Computed values

With QSGW, we obtain for SrPtAs2O8 [C2/m] a calculated direct band gap of 5.014 eV.

Calculations on K3H2F [P-3m1] with PBEsol (remark: without LO-TO splitting) yield a highest optical phonon frequency at Γ of 794 1/cm.

Calculations on Zn6TiO8 [Fm-3m] with LDA yield a me* of 0.24 mₑ.

Calculations on ordered In0.5Ga0.5Te [I4/mcm] with MACE-MPA-0 (machine-learned potential) yield a frequency of the lowest Γ-point optical mode (negative values denote imaginary frequencies) of -32.16 1/cm.

Calculations on Hf4InPtN2 [P-6m2] with PET-OMat-S (machine-learned potential) yield a compression modulus of 160 GPa.

With PET-OMat-S (machine-learned potential), we obtain for Cu2SnTe3 [Cm] an average volume per atom of 29 Å³/atom.

Calculations on CdMn4Se4Te [Cm] (with the lattice vectors of CdZn4Se4Te) with PBEsol+DMFT yield a largest screened d-shell local moment in the paramagnetic phase of 4.753 μB and an instantaneous d-shell moment (maximum over sites) of 4.779 μB.

With PBEsol, we obtain for HfLi2 [P6/mmm] an electronic density of states near the Fermi level (within about 0.2 eV) of 0.659 states/eV per atom, a mean carrier speed at the Fermi energy of 3.837 10⁵ m/s, a Hill shear modulus of 25.93 GPa, a Hill-averaged Young's modulus of 64.05 GPa, an elastic tensor component C11 of 63.67 GPa and an elastic tensor component C12 of 21.71 GPa.

Calculations on ordered Cd0.5Zn0.5Se0.25Te0.75 [P-4m2] with LDA yield a calculated direct band gap of 0.685 eV.

Calculations on Sc2B2O4SeS [Cm] (on the lattice of Y2B2O4SeS) with LDA yield a calculated direct band gap of 1.902 eV.

With HSE06, we obtain for ZrAlC [P4/nmm] an electronic density of states near the Fermi level (within about 0.2 eV) of 0.279 states/eV per atom.

With HSE03, we obtain for FeCo2Ga [Fm-3m] (+1.6% biaxial strain in the (001) plane) a calculated Eg of 0.0 eV. In the lab, unstrained FeCo2Ga (Fm-3m) shows a band gap of 0 eV (metallic, no gap).

With r²SCAN+D3(BJ), we obtain for KSnFI2 [P21/m] (under biaxial strain of -1.5% in the (001) plane) an a of 8.141 Å, a unit-cell parameter b of 4.420 Å, a unit-cell edge length c of 9.305 Å, a density ρ of 4.572 g/cm3, a nearest-neighbor distance averaged over all atoms of 2.634 Å and a distance from iodine to the closest atom in its first coordination shell of 3.123 Å.

With optB86b-vdW, we obtain for Co4AlInGaGe [Pmm2] a net magnetic moment μ of 0.2 μ_B/atom.

Calculations on LaZr3Al8 [P3m1] with AM05 yield an average volume per atom of 19 Å³/atom.

With HSE03, we obtain for SrMgAgSn2 [I-4m2] (+3% [001] uniaxial strain) an average volume per atom of 27 Å³/atom.